When TaCo (Pm-3m) is calculated with HISS (remark: not the ground state), the volume is 15 Å^3/atom.
We ran GGA-PBEsol on Ba4NiBiO8 (Cmmm, #65) (under uniaxial strain of +3% in the [001] direction) and found that its volume is 16 Å^3/atom.
We ran GFN1-xTB (tight binding) on Ge3Si2C (Cm, #8) and found that its volume is 19 Å^3/atom.
When lead niobate (Pmma, #51) is calculated with r²SCAN, the volume is 14 Å^3/atom. Experimentally, PbNb2O6 (R3m) has a volume of 13.62 Å³/atom (diffraction).
When Si2SO3 (C2, #5) (C2 ordered phase, 54% dissimilar pairs) is calculated with r²SCAN, the volume is 17 Å^3/atom.
We ran HSE06+D3 on MgGeO3 (P21/m) and found that its volume is 12 Å^3/atom. As measured, MgGeO3 (C2/c) has a volume of 10.88 Å³/atom (293 K, diffraction).
We ran GGA-PBEsol on CdAu5P (P4/mmm, #123) and found that its volume is 18 Å^3/atom.
We ran MACE-MPA-0 (machine-learned potential) on Ti6IrGa2 (P-62m, #189) and found that its volume is 17 Å^3/atom.
We ran rVV10 on C16H4F6P2Se2 (P-1, #2) (remark: doubtful: the cell isn't fully relaxed) and found that its volume is 13 Å^3/atom.
When AgCuHgGeTe4 (I-4, #82) (under uniaxial strain of +0.8% in the [110] direction) is calculated with GGA-PBEsol, the volume is 30 Å^3/atom.
We ran SevenNet-0 (machine-learned potential) on Pt12FeNi2 (I4/m, #87) and found that its volume is 15 Å^3/atom.
When RuO4 (C2/c) (+1% biaxial strain in the (001) plane) is calculated with r2SCAN+D3(BJ), the volume is 15 Å^3/atom.
When Cs2NaAgF6 (Fm-3m) is calculated with GGA-PBEsol, the volume is 17 Å^3/atom.
When NaAs3O4I2 (Amm2) is calculated with GGA-PBEsol, the volume is 17 Å^3/atom.
When Ti5C2N3 (Immm, #71) ((001) plane strained biaxially by -1.5%) is calculated with HSE, the volume is 9 Å^3/atom.
When Zr2SiC (P63/mmc, #194) ((0001) plane strained biaxially by +1%) is calculated with MACE-MPA-0 (machine-learned potential), the volume is 16 Å^3/atom.